Simulation summary

Ba2TmCu3O7 (Pmmm) by PBEsol -> cell volume per atom 12.8 Å³ per atom
Zn2HgMgTe4 (No. 121) by r2SCAN+rVV10 -> cell volume per atom 30.9 Å³ per atom
TcMg3N4 (No. 13) by r2SCAN -> cell volume per atom 10.1 Å³ per atom
Fe6BP (No. 11) by r2SCAN -> cell volume per atom 10.8 Å³ per atom
NiCu2GeO5 (No. 12) by r2SCAN+U -> cell volume per atom 11.8 Å³ per atom
Ga3SiCN3 (Pmn21) by r2SCAN -> cell volume per atom 11.1 Å³ per atom
Li5Ti8O16 (P1) by r2SCAN -> cell volume per atom 9.6 Å³ per atom
zincblende GaN by r2SCAN -> cell volume per atom 11.4 Å³ per atom; vs expt.: GaN (P63mc): volume 11.52 Å³/atom (diffraction)
MoOF3 (No. 14) by r2SCAN -> cell volume per atom 13.8 Å³ per atom
cubic Rb2S by r2SCAN -> cell volume per atom 39.1 Å³ per atom; vs expt.: volume 37.31 Å³/atom (diffraction)
SiSe (No. 62) by r2SCAN+D4 -> cell volume per atom 21.9 Å³ per atom
ZrMgN2 (No. 166) by HSE06 -> cell volume per atom 11.4 Å³ per atom